First-principles data

| Compound | Space group | Case | Theory | Volume [Å³/atom] | observed |
|---|---|---|---|---|---|
| SrNiO2 | Cmcm | no spin | PBE | 14 | SrNiO2 (Cmcm): volume 14.34 Å³/atom (diffraction) |
| Ag2InSn | P3m1 | +2% biaxial strain in the (0001) plane | SevenNet-0 (machine-learned potential) | 23 | - |
| Sn6GeSi3 | #8 | - | SevenNet-0 (machine-learned potential) | 30 | - |
| Ti3P2S3 | #189 | - | PBEsol | 16 | - |
| Li3Co2VO6 | #12 | - | PBEsol | 8 | - |
| RbOs2O6 | Fd-3m | -3% uniaxial strain along [001] | PET-MAD-S 1.6 (machine-learned potential) | 14 | unstrained RbOs2O6 (Fd-3m): volume 14.37 Å³/atom (300 K, diffraction) |
| K2GaBO4 | #216 | at 2.5 GPa | LDA | 13 | - |
| NbCoCu | #74 | -0.8% biaxial strain in the (001) plane | PBEsol | 13 | - |
| Hf3Nb5C2N6 | #38 | +2% biaxial strain in the (001) plane | PET-OMAD-S (machine-learned potential) | 11 | - |
| SrAl2HfO6 | Imm2 | +1.6% biaxial strain in the (001) plane | MACE-MPA-0 (machine-learned potential) | 11 | - |
| rutile TiO2 | #136 | - | PBEsol | 10 | volume 10.41 Å³/atom (diffraction) |
| full-Heusler NbFe2Al | Fm-3m | -1.5% biaxial strain in the (001) plane | PBE | 13 | - |